Computed values

FeB-type ZrGe by phonons alone in r2SCAN, at 300 K -> electron mean free path λ at 300 K (r2SCAN, with any SOC correction) 17.6 nm, phonon-limited electrical resistivity at 300 K 26.78 μΩ·cm; vs measured: resistivity 61.8 μΩ cm (298 K)
CsPd2O3 [R-3m, no. 166] by HSE06 hybrid DFT -> formation energy -0.8 eV/atom
CaBi2O4 [C2/m, no. 12] by Boltzmann equation in r2SCAN+rVV10 -> relative coherence contribution to the lattice thermal conductivity at 300 K (BTE, r2SCAN) 6.92 %, lattice thermal conductivity anisotropy ratio κ_max/κ_min at 300 K (BTE, r2SCAN) 2.33, lowest directional κL at 300 K (r2SCAN+vdW) 2.72 W m⁻¹ K⁻¹, mean relative spectral width of the phonon modes at 300 K from Boltzmann transport theory at the r²SCAN level 3.27 %, Tr(κL)/3 at 300 K from DFT (r2SCAN) and the Boltzmann transport equation 4.10 W m⁻¹ K⁻¹
ZrO2 [P42/nmc] by HSE06 hybrid DFT -> calculated smallest direct gap 5.80 eV; vs measured: ZrO2 (tetragonal, P42/nmc): smallest direct gap 5.87 eV (film, nanostructure, 5 nm layers in Al2O3 nanolaminate, Al2O3 absorption subtracted, optical transmission and reflection)
MgZn2Te3 [Cc] by strained cells' stresses (r2SCAN+rVV10) -> longitudinal (P-wave) modulus fed into AMSET 73 GPa
YZr2N3 [I4/mmm, no. 139] by linear response in r2SCAN -> electron-phonon coupling strength 0.70
pyrochlore Nd2Hf2O7 by HSE06 hybrid DFT (remark: 4f levels left out) -> calculated smallest direct gap 5.51 eV; vs measured: band gap 5.0 eV (single crystal, ultraviolet absorption)
Sr4PtO6 [R-3c, no. 167], temperature: 300, mass of: Pt, mass: 68.0 by Boltzmann equation in r2SCAN, with Pt's mass set to 68 -> off-diagonal share of the phonon thermal conductivity at 300 K from r2SCAN Boltzmann transport with one atomic species assigned a different mass 10.75 %, 4-phonon to total scattering rate ratio τ_4ph⁻¹/τ_tot⁻¹ for heat-carrying modes with one element's mass rescaled (phonon BTE, r2SCAN, 300 K) 5.9 %, phonon mean free path at 50% cumulative lattice thermal conductivity at 300 K (BTE, r2SCAN, one element's mass changed) 18.5 nm, κph,a (300 K, r2SCAN BTE, modified mass for one atomic species) 3.36 W m⁻¹ K⁻¹, b-axis lattice thermal conductivity at 300 K (BTE, r2SCAN) with the atomic mass of one element changed 3.36 W m⁻¹ K⁻¹, r²SCAN Boltzmann transport lattice thermal conductivity κ_lat along c at 300 K with an artificial mass for one element 4.30 W m⁻¹ K⁻¹
Ca2AlNbO6 [P21/c] by r2SCAN with the gap of HSE06, with independent particles -> maximum principal long-wavelength index of refraction 2.03, Wemple–DiDomenico oscillator energy 9.1 eV
Ag8Al [P-31m] by r2SCAN meta-GGA -> bulk modulus B 106 GPa
Y2Mg3In3 [Pmmm, no. 47] by r2SCAN meta-GGA -> V/N 24 A^3/atom
YZr4N6(154) surface [Cmcm, no. 63] by r2SCAN meta-GGA -> specific surface energy 1.9 J/m^2
Bi2OS2 [P4/nmm, no. 129], temperature: 300, carriers: electrons, doping: 19 by r2SCAN meta-GGA -> ratio of POP to total scattering rate for electrons in the pristine crystal at T = 300 K 94 %, intrinsic electron–polar-phonon scattering rate at 300 K 57.0 per ps, conduction-band deformation potential 5.1 eV, optical dielectric constant (AMSET input) 13.5
AlF3 [Pm-3m, no. 221] by HSE06, without spin-orbit coupling -> calculated bandgap of the photodiode absorber 10.17 eV
L12 Fe3Ga [Pm-3m, no. 221] by phonons alone in PBEsol, with the spins held in order, at 300 K -> mean free path of conduction electrons at 300 K limited by lattice vibrations alone 10.7 nm, phonon-limited electrical resistivity at 300 K 21.61 μΩ·cm
Ag3Au2Sn(013) surface [Fddd, no. 70] by r2SCAN meta-GGA -> E_vac − EF 4.6 eV
CaNdAlO4 [I4mm] by HSE06 hybrid DFT (remark: 4f levels left out) -> calculated smallest direct gap 5.16 eV, calculated Eg (with SOC) 4.61 eV
BaBeSiO4 [Cm, no. 8] by r2SCAN meta-GGA -> fraction of the positive contribution to thermal expansion canceled by modes with negative Grüneisen parameters at 300 K (r2SCAN) 0.00 %, r2SCAN full-QHA average linear CTE at 300 K 11.2 ×10⁻⁶ K⁻¹, mean linear CTE (300–1000 K) mismatch with 5 × 10⁻⁶/K (r2SCAN) 7.23 ×10⁻⁶ K⁻¹
Li4F3 [R-3m, no. 166] by r2SCAN+rVV10, from the optical spectrum -> ωp,intra 3.35 eV
CaRu2SiC [Cmcm] by r2SCAN meta-GGA -> absorption length at 30.4 nm (TDDFT) 18.6 nm, absorption length at 58.4 nm (TDDFT) 12.2 nm, reflectivity at 30.4 nm (TDDFT) 1.47 %, reflectivity at 58.4 nm (TDDFT) 6.9 %, attenuation length at λ = 30.4 nm normalized to its value at λ = 58.4 nm 1.52
Nb2VC2 [C2/m, no. 12] by r2SCAN with the coupling to phonons -> r2SCAN Sommerfeld coefficient 6.42 mJ/(mol K²)
NbMo6 [R-3m, no. 166] by r2SCAN meta-GGA -> majority-minus-minority spin polarisation of the current 0.00 %, min. plasma freq. over all directions 7.15 eV, highest Drude plasma frequency along any direction 7.63 eV, ρ × λ 7.8 10⁻¹⁶ Ω m², ρλ along the best axis 7.2 10⁻¹⁶ Ω m², ρλ along the worst axis 8.2 10⁻¹⁶ Ω m²
Cr2GaC MAX phase, start: r²SCAN by G₀W₀@r2SCAN -> τe at 2 eV (G₀W₀) 2.04 fs, hot-electron inelastic mean free path at 2 eV calculated with G0W0 0.7 nm, τh at 2 eV (G₀W₀) 3.7 fs, inelastic scattering length of holes at 2 eV in the G0W0 approximation 1.2 nm, hot-electron inelastic mean free path at 5 eV calculated with G0W0 0.6 nm
SmOF [R-3m] by HSE06 hybrid DFT (remark: 4f levels left out) -> calculated Eg 6.2 eV